First-principles data

Crystal & Space group & Case & Method & Remark & Result & measured \\
\hline
CsIF & I4/mmm & (110) surface, 12.3 Å film & HSE06 hybrid DFT & - & electron affinity χ 2.6 eV & - \\
BiCl6CsMn & P312, #149 & neutral Cs_i, 27-atom simulation cell & HSE06 hybrid DFT & - & calculated largest energy gap near the Fermi level 2.475 eV; calculated energy of the lowest unoccupied state relative to the highest occupied state 1.700 eV; cell spin magnetic moment 14 μ_B; largest local spin magnetic moment μ_spin 4.535 μ_B & - \\
distrontium cuprate & Immm, #71 & - & PBEsol+DMFT & - & calculated bandgap energy 0.0 eV & band gap = 1.5 eV (single-chain cuprate) \\
Co2MoRh (11-20) & P3m1, #156 & t_film = 6.6 Å & SOGGA & doubtful: it includes the strain energy of another functional's geometry & surface formation energy 2.9 J m⁻² & - \\
BaI6K2Sn & R3, #146 & - & r2SCAN meta-GGA & - & unit-cell parameter a 8.697 Å; c-axis lattice parameter 22.50 Å & - \\
wadsleyite (magnesium orthosilicate) & - & Zn_Si, 1 out of 4 & r2SCAN meta-GGA & - & calculated largest energy gap near the Fermi level 4.640 eV; calculated energy of the lowest unoccupied state relative to the highest occupied state 0.231 eV & undoped Mg2SiO4 (forsterite, Pnma): band gap = 8.7 eV (300 K, normal-incidence specular reflectance) \\
Br2IZr & Amm2, #38 & Se_I, 1 out of 8 & optB88-vdW & doubtful: it includes the strain energy of another functional's geometry & substitution energy 0.0 eV & - \\
Nb2NiGe2 & C2/m & - & PET-OMat-S (machine-learned potential) & - & Hill shear modulus 74.70 GPa; isotropic Young's modulus in the Voigt–Reuss–Hill (VRH) scheme 196.1 GPa; Poisson's ratio (Hill) 0.312; longitudinal sound velocity vl (polycrystalline) 5.721 km/s; vt (polycrystal) 2.988 km/s; θD^el 399.4 K & - \\